## Al$_{2}$InScN$_{4}$ [R$\bar{3}$m, #166], at 5 GPa
PET-OMat-S+D3(BJ) (machine-learned potential) results
lattice thermal conductivity (κ$_{xx}$ + κ$_{yy}$ + κ$_{zz}$)/3 at 300 K: 15.20 W m⁻¹ K⁻¹
κ$_{ph}$(300 K) perpendicular to the c axis: 17.11 W m⁻¹ K⁻¹
κ$_{ph}$ ∥ c at 300 K: 11.37 W m⁻¹ K⁻¹
average κ$_{L}$ at 300 K (isotopically pure): 15.21 W m⁻¹ K⁻¹

## zircon-type HfSiO$_{4}$
PET-OMat-S (machine-learned potential) results
lattice thermal conductivity (κ$_{xx}$ + κ$_{yy}$ + κ$_{zz}$)/3 at 300 K: 17.33 W m⁻¹ K⁻¹
κ$_{ph}$(300 K) perpendicular to the c axis: 16.08 W m⁻¹ K⁻¹
κ$_{ph}$ ∥ c at 300 K: 19.85 W m⁻¹ K⁻¹
average κ$_{L}$ at 300 K (isotopically pure): 17.45 W m⁻¹ K⁻¹
measured: thermal conductivity 13.3 W/(m K) (polycrystal, 97.6% dense, 303 K, laser flash and hot disk)

## stannite SnCdCu$_{2}$Se$_{4}$ [I$\bar{4}$2m, #121]
PBEsol results
remark: doubtful
lattice thermal conductivity (κ$_{xx}$ + κ$_{yy}$ + κ$_{zz}$)/3 at 300 K: 4.935 W m⁻¹ K⁻¹
κ$_{ph}$(300 K) perpendicular to the c axis: 5.189 W m⁻¹ K⁻¹
κ$_{ph}$ ∥ c at 300 K: 4.427 W m⁻¹ K⁻¹
average κ$_{L}$ at 300 K (isotopically pure): 4.988 W m⁻¹ K⁻¹
measured: thermal conductivity 2.9 W/(m K) (polycrystal, 295 K, laser flash), thermal conductivity 1.01 W/(m K) (stannite, 298 K)

## Ga3P2Sb [I-4m2]
r2SCAN results
lattice thermal conductivity (κ$_{xx}$ + κ$_{yy}$ + κ$_{zz}$)/3 at 300 K: 28.36 W m⁻¹ K⁻¹
κ$_{ph}$(300 K) perpendicular to the c axis: 32.15 W m⁻¹ K⁻¹
average κ$_{L}$ at 300 K (isotopically pure): 29.51 W m⁻¹ K⁻¹